First-principles data

| formula | space group | system | observed | method | remark | result |
|---|---|---|---|---|---|---|
| Co2CrSi Heusler alloy | - | - | - | WC | - | magnetization M 1.00 μ_B/atom |
| O3TiZn | R-3c, #167 | - | O3TiZn (R-3): formation enthalpy -309.1 kcal/mol (298 K) | DFT (PBEsol) | - | formation energy -2.42 eV atom⁻¹ |
| ordered PbZr0.5Hf0.5O3 | P4/mmm, #123 | on the lattice of Pb2ZrTiO6 | - | DFT-LDA | - | calculated lowest direct band-gap energy E_dir 2.280 eV |
| Fe3Co3PtNi5 | Pm | - | - | DFT (PBEsol) | - | DOS within ~0.4 eV of E_F 0.831 states/eV per atom; spin polarisation of the electronic states near the Fermi level -43.72 %; largest local spin magnetic moment μ_spin 2.755 μB |
| ordered Sc0.5In0.5N | C2/m, #12 | -2% biaxial strain in the (001) plane | - | DFT (PBEsol) | - | longest In bond length in the first coordination shell 2.324 Å; strain component in the direction normal to (001) 1.353 % |
| CoFe3Ni5Pt3 | Pmm2, #25 | - | - | EAM (force field) | - | volume per atom 11.7 Å3/atom |
| Hf2Se6Sn | Immm, #71 | - | - | SevenNet-0 (machine-learned potential) | doubtful: it relaxed to a cell whose proportions differ from the given one's by over 8% | lowest zone-center optical phonon frequency (negative if imaginary) 33.31 1/cm |
| rutile HfO2 | - | - | HfO2 (phase not stated): smallest direct gap 5.9 eV | HSE06 hybrid DFT | - | calculated lowest direct band-gap energy E_dir 5.545 eV |
| Li4AgF5 | C2/m | +0.75% biaxial strain in the (001) plane | - | DFT (PBEsol) | - | longest Li bond length in the first coordination shell 2.090 Å; strain component in the direction normal to (001) -0.760 % |
| AlCZn | F-43m, #216 | - | - | MACE-MPA-0 (machine-learned potential) | doubtful: the cell is unstable against strain in DFT | elastic stiffness c11 202.6 GPa; elastic stiffness c12 88.42 GPa; elastic stiffness c44 -747.5 GPa |
| Tb4Co4Ge7 | I4/mmm | - | - | DFT (PBE) | - | volume per atom 17.1 Å3/atom |
| Mg3SeTe2 | P-6m2, #187 | - | - | r2SCAN meta-GGA | - | m_h* (harmonic average over directions) 0.417 m₀ |
| CNNbTa | P3m1, #156 | -1.2% uniaxial strain along [0001] | - | r2SCAN meta-GGA | - | unit cell dimension a 3.005 Å; lattice constant c 5.662 Å; D_calc 11.25 g cm⁻³; avg. NN distance r_NN 2.231 Å; minimum distance from N to its nearest neighbors 2.244 Å; longest N bond length in the first coordination shell 2.256 Å |
| ordered Cd1.5Mg1.5P2 | P-42m, #111 | - | - | PET-OMat-S (machine-learned potential) | - | volume per atom 23.1 Å3/atom |
| PtRh | R-3m, #166 | +3.6% shear strain between [1-100] and [11-20] | - | PET-OMAD-S (machine-learned potential) | without LO-TO splitting | highest optical phonon frequency at Γ 225 1/cm |
| antiperovskite Fe3NRh | Pm-3m, #221 | +1% biaxial strain in the (001) plane | - | LDA (VWN) | - | DOS within ~0.2 eV of E_F 1.101 states/eV per atom; spin polarisation of the electronic states near the Fermi level -23.29 %; largest local spin magnetic moment μ_spin 2.435 μB |
| AlAs2In2Sb | Imm2, #44 | -1% uniaxial strain along [001] | - | DFT-LDA | - | longest As bond length in the first coordination shell 2.626 Å; mean lateral strain ε_lat 0.351 % |
| GaTe | - | sheet, +2% biaxial strain in its plane | - | DFT (PBEsol) | - | strain energy per atom 5.923 meV/atom; avg. in-plane σ_2D (tension > 0) 1.385 N/m |
| NaNbO3 | R3m, #160 | +1.5% biaxial strain in the (0001) plane | unstrained NaNbO3 (Pbcm): band gap 3.78 eV (295 K, spectroscopic ellipsometry) | WC | - | calculated bandgap 2.43 eV |
| PtS2 | P-3m1, #164 | +2% biaxial strain in the (0001) plane, other dimensions held | - | GFN1-xTB (tight binding) | - | lowest zone-center optical phonon frequency (negative if imaginary) -150.4 1/cm |
| La2LuO6Y | Pm, #6 | -1.2% uniaxial strain along [010] | - | DFT (PBE) | doubtful | CBM effective mass 1.28 m₀ |
| HfS8Ti2V | Pmmm, #47 | - | - | HSE06 hybrid DFT | - | calculated bandgap 0.00 eV |
| Ti | Fm-3m | - | Ti (P63/mmc): volume 17.64 Å³/atom (diffraction) | DFT (PBEsol) | - | volume per atom 16.6 Å3/atom |
| Cr3Mn3Zn2C2 | P-4m2 | - | - | MACE-MPA-0 (machine-learned potential) | - | volume per atom 11.7 Å3/atom |